Compound; Symmetry; System; Method; Remark; Result; experiment
Te2Se; P63mc; +1% uniaxial strain along [1-100]; rVV10; -; computed minimum direct energy gap 0.364 eV; -
CsZnI3; Cmc2_1, orthorhombic; -; revM06; -; computed band gap E_g 5.70 eV; -
MoNi5; Cmmm; -; HSE06; without LO-TO splitting; highest optical phonon frequency at Γ 275 cm⁻¹; -
hexagonal MoP; -; -3% biaxial strain in the (11-20) plane; PET-OMat-S (machine-learned potential); -; cell volume per atom 14.0 Å^3/atom; unstrained MoP (P-6m2): volume 14.35 Å³/atom (diffraction)
Pb2ZnSnSe4; R-3m, rhombohedral; on the lattice of Pb2CdSnSe4; HSE06; -; computed band gap E_g 0.45 eV; -
MoPdNi2Ge2; P4mm, tetragonal; -; PBEsol; -; lowest zone-center optical phonon frequency (negative if imaginary) 98.94 cm⁻¹; -
LiCdSeI; R3m, rhombohedral; -; HSE06; -; cell volume per atom 30.5 Å^3/atom; -
GaAl2As3; Cmc2_1, orthorhombic; -; HSE06; -; computed minimum direct energy gap 2.065 eV; -
double perovskite Ba2YSbO6; -; -; PBEsol; -; cell volume per atom 14.8 Å^3/atom; -
HfTiBS; P-3m1, trigonal; -; HSE06; -; density of states N(E) averaged over approximately E_F ± 0.2 eV 0.361 states/eV per atom; -
Cd4Zn2Se5Te; Cm, monoclinic; -; PET-OMat-S (machine-learned potential); -; incompressibility 45 GPa; -
HfPt2SSe5; P3m1, trigonal; on the lattice of TiPt2SSe5; rVV10; without LO-TO splitting; highest optical phonon frequency at Γ 303 cm⁻¹; -
dhcp Pd; P6_3/mmc, hexagonal; -0.8% uniaxial strain along [11-20]; vdW-DF-cx; -; "density of states N(E) averaged over approximately E_F ± 0.2 eV 2.140 states/eV per atom; average v_F 2.400 10⁵ m/s; strain energy 0.416 meV/atom; uniaxial stress (tension positive) -1.274 GPa"; -
Zr6CN5; P4/mmm; -; SevenNet-l3i5 (machine-learned potential); -; incompressibility 242 GPa; -
CsK2Cu3As2; R-3m, rhombohedral; at 2 GPa; PBEsol; doubtful; static ε_r 12.5; -
TaCu2In; Fm-3m, cubic; +1% biaxial strain in the (110) plane; PET-OMat-S (machine-learned potential); -; lowest zone-center optical phonon frequency (negative if imaginary) 127.1 cm⁻¹; -
BaMgAu2Si2; P-3m1, trigonal; -; PBEsol; -; computed band gap E_g 0.00 eV; -
InAl4PAs4; Imm2, orthorhombic; -; MS-B86bl; -; formation enthalpy -0.49 eV/atom; -
Cd2HgZn2S5; R3m; -; PBEsol; -; lowest zone-center optical phonon frequency (negative if imaginary) 25.36 cm⁻¹; -
AlBN2; P3m1, trigonal; +6.75% shear strain between [11-20] and [1-100]; CHGNet 0.3.0 (machine-learned potential); -; "strain energy -22.28 meV/atom; shear component of the stress tensor -7.410 GPa"; -
TiNiGa; P-62m; -; HSE03; -; density of states N(E) averaged over approximately E_F ± 0.2 eV 0.407 states/eV per atom; -
L10 CoPt; P4/mmm; -2% uniaxial strain along [001]; r2SCAN; -; total magnetic moment per atom 1.22 μB per atom; unstrained CoPt (P4/mmm): net moment 1.2 μB/atom
RbKMgO2; I4mm; -; PBEsol; without LO-TO splitting; highest optical phonon frequency at Γ 792 cm⁻¹; -
BaGa2Te4; Cccm, orthorhombic; -; r2SCAN+SOC; -; hole effective mass (harmonic mean over directions) 0.606 m₀; -